Formula; Space group; measured; Theory; Remark; Incompressibility [GPa]
LiAlS2 (lithium aluminum disulfide); I-42d; -; PET-OMat-S+D3(BJ) (machine-learned potential); -; 52
AlGaInP3; Cc; -; DFT (PBEsol); -; 79
Cd4ZnS3Se2; Imm2; -; DFT (PBEsol); -; 59
GaZn3Ti2; Pmm2; -; MACE-MPA-0 (machine-learned potential); -; 110
InGa4P5; Imm2; -; DFT (PBEsol); -; 80
CuGeBiTe; R3m; -; DFT (PBEsol); -; 53
K2RbP; Fm-3m; -; DFT (PBEsol); -; 17
Ga2S2Te; I41md; -; DFT (r2SCAN); -; 30
Ca6SeS5; C2/m; -; DFT (PBEsol); -; 60
As4Se3; R-3m; -; DFT (LDA); doubtful: it relaxed to a cell whose proportions differ from the given one's by over 8%; 61
RuMoVTi; F-43m; -; SG4; -; 236
In2Zn2Ag2Te3Se3; P1; -; DFT (PBEsol); -; 51
Al2In3NAs4; R3m; -; PET-MAD-S 1.6 (machine-learned potential); -; 69
Al2Ga3BP6; P3m1; -; DFT (PBEsol); -; 92
ordered AlP0.2As0.8; I-4; -; GFN1-xTB (tight binding); -; 68
Ni2YGe; R-3m; -; hybrid DFT (HSE06); -; 109
NbLi2AsO6; R-3; -; SevenNet-0 (machine-learned potential); -; 152
Ni2RhMgC; P4/mmm; -; PET-OMat-S (machine-learned potential); -; 181
MoNb2TaP4; Pmm2; -; PET-OMat-S (machine-learned potential); -; 192
CuPdScY; F-43m; -; hybrid DFT (HSE06); -; 90
HfYN2; R-3m; -; PET-OMAD-S (machine-learned potential); -; 202
Zn4Mg4S5Se3; R3m; -; PET-OMAD-S (machine-learned potential); -; 59
ordered GeSe0.75Te0.25; Cmmm; GeSe0.75Te0.25 (alloy, P63mc): bulk modulus = 20 GPa (synchrotron powder XRD in a diamond anvil cell); DFT (PBEsol); -; 63
AlAg2BTeSe3; P1; -; DFT (r2SCAN); -; 56
Zr2HfSiO8; I-42m; -; SevenNet-0 (machine-learned potential); -; 213
Ga6Ru2CaLi3; R3m; -; PET-OMat-S (machine-learned potential); -; 77
V2TiScP2; I4mm; -; DFT (PBEsol); -; 169
AlIn2ScO6; C2/m; -; DFT (PBEsol); -; 180
Zn2NaRbSb2; P-3m1; -; DFT (PBEsol); -; 27
Au2PtBa3P3; R32; -; DFT (PBEsol); -; 73
AuFe4Ti; F-43m; -; MACE-MPA-0 (machine-learned potential); -; 149
AlGaPSb; Pmm2; -; PET-OMAD-S (machine-learned potential); -; 63